| crystal | symmetry | system | method | remark | result | lab value |
|---|---|---|---|---|---|---|
| Ba2NiTeO6 | Fm-3m | - | HSE | not the ground state | computed band gap 3.41 eV | - |
| Ti3Co2Ir3 | P-62m | - | GGA-PBEsol | without LO-TO splitting | top optical phonon 284 cm-1 | - |
| GaAl6Sb7 | I-4m2 | - | GGA-PBEsol | - | bulk modulus 54 GPa | - |
| Mg2Al2Te4Se | P-3m1 | +1% uniaxial strain along [1-100], other dimensions held | vdW-DF2 | - | lowest optical phonon at the zone centre (negative if imaginary) -44.52 cm⁻¹ | - |
| ordered Mg0.2Hg0.8S | R3m | - | GGA-PBEsol | - | volume 24.8 Å³/atom | - |
| La2W4SiGe3C2 | I4mm | -1.6% uniaxial strain along [110] | PET-MAD-S 1.6 (machine-learned potential) | - | lowest optical phonon at the zone centre (negative if imaginary) 88.51 cm⁻¹ | - |
| BaMg3Te4 | P4/mmm | - | r2SCAN+D4 | - | energy of formation -1.12 eV/atom | - |
| Zr2AgCu | P4mm | - | r²SCAN | - | density 7.862 g/cm³; mean distance to the nearest neighbour 2.818 Å; lattice constant a 3.384 Å; lattice constant c 6.527 Å; mean distance from the Zr site to its 14 nearest neighbours 3.139 Å | - |
| Nb2ZnC | P63/mmc | (10-10)-plane biaxial strain: +1% | PET-OMat-S (machine-learned potential) | without LO-TO splitting | top optical phonon 646 cm-1 | - |
| Nb2Rh2BiSb | P-4m2 | - | PET-OMat-S (machine-learned potential) | - | highest zone-centre vibration of the computed cell 209.2 cm⁻¹; energy of mixing from NbRhSb and NbRhBi in the F-43m structure -1.411 meV/atom | - |
| MnFeNiGa | F-43m | pressure: 5 GPa | GGA-PBEsol | - | net moment 1.00 μB/atom | MnFeNiGa (F-43m) at ambient pressure: saturation moment per atom 0.8625 μB (5 K, SQUID magnetometry) |
| BeCd2Te3 | P3m1 | +2.4% biaxial strain in (0001), no Poisson relaxation | mBEEF | - | energy relative to the unstrained cell 8.579 meV/atom; mean in-plane stress, positive in tension 1.995 GPa | - |
| Ba2Mg3O5 | Immm | - | GGA-PBEsol | - | volume 14.1 Å³/atom | - |
| Li2GaBS4 | I-4 | - | AFQMC | - | cohesive energy 4.124 eV/atom | - |
| BaSrIn4S4Se4 | C222 | pressure: 4 GPa | HSE12 | - | computed band gap 3.45 eV | - |
| RhNiCu | P4mm | - | HISS | - | density of states within about 0.2 eV of the Fermi level 0.321 states/eV per atom; spin polarisation near the Fermi level -43.18 %; largest spin moment on one atom 1.455 μB | - |